## Ag1 In2 Sb1 (P4/mmm)
PBEsol results
density of states within about 0.2 eV of the Fermi level: 0.420 states/eV per atom
mean Fermi velocity: 10.76 10⁵ m/s

## Al5 Ni1 Pd1 Sr1 (Imm2)
r2SCAN results
lattice constant a: 4.049 Å
lattice constant b: 7.234 Å
lattice constant c: 9.915 Å
density: 4.433 g/cm³
mean distance to the nearest neighbour: 2.518 Å

## Co9 In1 Sn2 (P-3m1)
PBEsol results
density: 9.697 g/cm³
mean distance to the nearest neighbour: 2.518 Å
lattice constant a: 4.142 Å
lattice constant c: 10.17 Å
mean distance from the In site to its 14 nearest neighbours: 2.702 Å

## 4H-zinc sulphide, uniaxial strain ε = -2% along [1-100]
PBEsol results
energy relative to the unstrained cell: 2.560 meV/atom
uniaxial stress, positive in tension: -1.864 GPa

## CrSi (P213)
PET-OMat-S (machine-learned potential) results
volume: 12 Å³ per atom
measured: volume 12.33 Å³/atom (diffraction)

## C20H18F2N2O4 (P-1), at 0.5 GPa
HSE06+D3(BJ) results
remark: doubtful: the cell isn't fully relaxed
volume: 9 Å³ per atom

## Al1 Pt1 Sr1 (P213)
PET-OMat-S (machine-learned potential) results
lowest optical phonon at the zone centre (negative if imaginary): 43.49 cm⁻¹

## Fe3PtPdNi7 (Pmmm), +5.4% shear strain between [010] and [001]
SevenNet-l3i5 (machine-learned potential) results
energy relative to the unstrained cell: 11.05 meV/atom
shear stress: 5.595 GPa

## Cu3 In4 Ni5 (P3m1)
SCAN results
calculated band gap: 0.0 eV

## Ga3 Nb2 Ti1 (Cmmm), at the lattice parameters of TiV2Ga3
r2SCAN results
elastic Debye temperature: 432.5 K

## Pd1 Pt1 Ru6 (Fm-3m)
PET-OMat-S (machine-learned potential) results
shear modulus (Hill average): 166.8 GPa
Young's modulus (Hill average): 416.0 GPa
elastic constant C11: 437.6 GPa
elastic constant C12: 192.0 GPa
elastic constant C44: 204.8 GPa
Poisson's ratio (Hill average): 0.247

## Pt2 S2 Se4 Ta1 (P3m1), uniaxial strain ε = +2% along [11-20]
r2SCAN+rVV10 results
density of states within about 0.2 eV of the Fermi level: 0.261 states/eV per atom

## potassium hexafluororuthenate(V) (R-3)
DD-r2SCANH results
magnetic moment: 0.4 μB per atom

## Au1 In1 Ni4 (C2/m), at 5 GPa
PBEsol results
volume: 13 Å³ per atom

## Au5 S4 Y1 (P-1)
r2SCAN results
remark: doubtful: it includes the strain energy of another functional's geometry
formation energy: -0.6 eV per atom

## C5 Mo2 Ta2 Zr1 (C2/m), biaxial ε∥ = +2%, (100) plane
PET-OMat-S (machine-learned potential) results
volume: 12 Å³ per atom

## Ca1 O3 Sb1 (R-3), at the lattice parameters of CaBiO3
r2SCAN results
mean distance to the nearest neighbour: 2.156 Å
mean distance from the Sb site to its 6 nearest neighbours: 2.206 Å

## Ag2 Ca1 S4 Sn1 (I222)
r2SCAN results
volume: 24 Å³ per atom

## IrMgIn3 (Pm-3m), on the lattice of CoMgIn3
LDA results
density of states within about 0.2 eV of the Fermi level: 0.428 states/eV per atom

## Fr8Pd4Bi3Sb (Imm2)
PET-MAD-S 1.6 (machine-learned potential) results
formation energy: -0.4 eV per atom

## D03-ordered triiron aluminide
PBEsol results
lattice constant a: 5.662 Å
density: 7.118 g/cm³
mean distance to the nearest neighbour: 2.452 Å
shortest distance from Fe to its first shell of neighbours: 2.452 Å
longest distance from Fe to its first shell of neighbours: 2.452 Å
measured: a = 5.791 Å (D0_3), density 6.7 g/cm³

## ruthenium(VIII) oxide (C2/c), at 3 GPa
HSE06+D3 results
volume: 14 Å³ per atom

## S2 Se6 V3 W1 (P3m1)
r2SCAN+rVV10 results
magnetic moment: 0.2 μB per atom

## Au6 Cs1 Fr1 Se4 (C2/m), biaxial ε∥ = +1.6%, (010) plane
r2SCAN results
remark: doubtful: it relaxed to a cell whose proportions differ from the given one's by over 8%
electron effective mass: 0.35 electron masses